Cl₂Cs [No. 139] by optB88-vdW => atomic volume 37.3 Å³/atom
MgO₃Si [No. 12] by GGA-PBEsol => atomic volume 10.0 Å³/atom; vs experiment: MgO3Si (Pbca): volume = 10.41 Å³/atom (diffraction)
SrAgSb [P63/mmc] by r²SCAN => atomic volume 28.6 Å³/atom; vs experiment: volume = 27.93 Å³/atom (diffraction)
CMgN₂ [No. 166], uniaxially strained by -1% along [0001] by HSE => atomic volume 10.8 Å³/atom
Hg5Zn2S7 [I-4m2] by PET-OMat-S (machine-learned potential) => atomic volume 24.9 Å³/atom
Cu5NiSn2 [I4/mmm] by vdW-DF2 => atomic volume 15.9 Å³/atom
AsNbRu [No. 216] by r²SCAN => atomic volume 17.4 Å³/atom
PtSr₄ [No. 10] by GGA-PBEsol => atomic volume 43.6 Å³/atom
MgNaO₂Rb [No. 15], (001)-plane biaxial strain: +3% by AM05 => atomic volume 17.0 Å³/atom
CNTiW [No. 109] by HSE => atomic volume 9.9 Å³/atom
MoSe2 [R-3m] by rVV10 => atomic volume 21.0 Å³/atom
NaICl6 [R-3] by r²SCAN => atomic volume 28.0 Å³/atom
InGa5P6 [P31m] by GGA-PBEsol => atomic volume 20.9 Å³/atom
AlTi₄ [No. 87] by HISS => atomic volume 16.7 Å³/atom
BiSeZr [No. 71] by optB88-vdW => atomic volume 25.2 Å³/atom
Cu₄S₆SiSn [No. 8] by r2SCAN+D3(BJ) => atomic volume 18.4 Å³/atom